compound & space group & system & experiment & theory & remark & result \\
\hline
tetragonal AuPd & P4/nmm & (110) surface plane, 8.1 Å slab & - & GGA-PBEsol & - & mean density of states in a window of roughly ±0.2 eV centred on E$_{F}$ 1.032 states/eV per atom \\
1T-PtSSe & - & 2D sheet, 1L nanosheet & - & DFT-LDA & doubtful & conduction band minimum below the vacuum level 4.31 eV \\
monoclinic Mo$_{3}$S$_{4}$Te$_{2}$ & Cm & 2D sheet, 2L & - & PBE+D3(BJ) & - & theoretical E$_{gap}$ 0.48 eV \\
B2 GaNi & - & neutral Ga vacancy (V$_{Ga}$), 32-atom host supercell & - & GGA-PBE & - & average outward movement of the atoms coordinating the defect site 0.027 Å; largest host-atom relaxation distance 0.083 Å \\
AsSbBr$_{3}$I$_{3}$ & - & 2D sheet & - & MS2 & doubtful & conduction band minimum below the vacuum level 3.87 eV \\
trigonal NbTaC & P3m1 & - & - & GGA-PBE & - & mean density of states in a window of roughly ±0.2 eV centred on E$_{F}$ 0.281 states/eV per atom \\
MoSeTe & R3m & sheet, 1 layer & - & optB88-vdW & doubtful: it includes the strain energy of another functional's geometry & formation enthalpy -0.34 eV atom⁻¹ \\
tetragonal Mg$_{2}$SSe & P-4m2 & Se-site I (I$_{Se}$), on 1 of 8 sublattice sites & - & PET-OMat-S (machine-learned potential) & - & substitutional energy 1.45 eV \\
cubic Sr$_{3}$Ca & Pm-3m & (111) surface plane, 10.2 Å slab & - & GGA-PBE & - & average nearest-neighbor distance 4.080 Å; slab thickness between the outermost nuclei 6.689 Å; shortest interatomic distance 4.033 Å \\
tetragonal FeLiP & P4/nmm & Li-site Cu (Cu$_{Li}$), 12.5% Cu substitution & - & GGA-PBEsol & - & mean density of states in a window of roughly ±0.4 eV centred on E$_{F}$ 0.562 states/eV per atom \\
InAlSb2 & P3m1 & neutral Al-on-In antisite, 36-atom cell & - & r²SCAN & - & average outward movement of the atoms coordinating the defect site -0.120 Å; largest host-atom relaxation distance 0.132 Å \\
Zn2STe & R3m & (11-20) surface, 4.0 Å film & bulk ZnS0.5Te0.5 (alloy): band gap 2.36 eV & WC & - & theoretical E$_{gap}$ 2.89 eV \\
monoclinic Ni$_{4}$Pt$_{4}$Ge$_{3}$Si$_{5}$ & Pm & Ni-site Fe (Fe$_{Ni}$) (next to 4 Pt and 6 Si), on 1 of 8 sublattice sites & - & r²SCAN & doubtful: it includes the strain energy of another functional's geometry & substitutional energy 0.43 eV \\
rhombohedral AlLaO$_{3}$ & R-3c & - & static permittivity 24.32 (rhombohedral perovskite, 0.03 K, coplanar waveguide resonator frequencies) & GGA-PBE & - & total (electronic + ionic) dielectric constant 29.4 \\
rhombohedral Ge$_{4}$SeS$_{3}$ & R3m & - & - & rVV10 & - & stiffness matrix element C33 37.85 GPa; stiffness matrix element C44 30.23 GPa; maximum zone-centre vibrational frequency of the computational cell 217.9 cm⁻¹; energy relative to the composition-weighted average of GeS and GeSe in their R3m forms 5.839 meV per atom; ν$_{VRH}$ 0.263; polycrystalline longitudinal sound velocity 4.047 km s⁻¹ \\
hexagonal FeMnIn$_{2}$O$_{6}$ & P-6m2 & neutral O self-interstitial (O$_{i}$), 30 atoms per supercell, pure elements as reference & - & r²SCAN & not the ground state; doubtful: it includes the strain energy of another functional's geometry & ΔE$_{f}$ 0.27 eV \\
tetragonal AlGa$_{2}$P$_{3}$ & I-4m2 & (100) surface plane, 7.7 Å slab & - & HSE06@PBE & - & conduction band minimum below the vacuum level 3.96 eV \\
LuF3 & P-3m1 & (10-10) surface, 6.6 Å film & - & PBE+D3(BJ) & - & conduction band minimum below the vacuum level 2.01 eV \\
wurtzite InN & P6$_{3}$mc & (11-20) surface plane, 8.8 Å slab & - & GGA-PBE & - & E$_{vac}$ − E$_{VBM}$ 5.42 eV \\
ZnSiN2 & P3m1 & - & - & HSE06@PBE & - & theoretical E$_{gap}$ 2.05 eV \\
CuO & - & film, in (101) orientation,, thickness ≈ 8 Å & - & GGA-PBEsol & doubtful: the cells may be in different spin or electronic states, so their differences needn't come from the stated change & WF 5.43 eV \\
trigonal TiTlCsF$_{6}$ & P3m1 & - & - & DFT-LDA & - & hole conductivity effective mass (directional harmonic mean) 2.250 m_0; G$_{VRH}$ 13.49 GPa; VRH Young's modulus 36.31 GPa; maximum zone-centre vibrational frequency of the computational cell 605.1 cm⁻¹ \\
hexagonal Co$_{2}$Ta$_{9}$S$_{6}$ & P-62m & - & - & GGA-PBEsol & doubtful: it includes the strain energy of another functional's geometry & formation enthalpy -0.82 eV atom⁻¹ \\
CdZnS2 & R3m & (11-20) surface, 3.9 Å film & - & DFT-LDA & - & E$_{vac}$ − E$_{VBM}$ 6.29 eV \\